Calculated properties

Formula & Space group & Method & Mean atomic volume [Å^3/atom] & measured \\
\hline
Cu$_2$CdSiS$_4$ & Pmn2$_1$, no. 31 & r²SCANh & 19.1 & volume 19.24 Å³/atom (diffraction) \\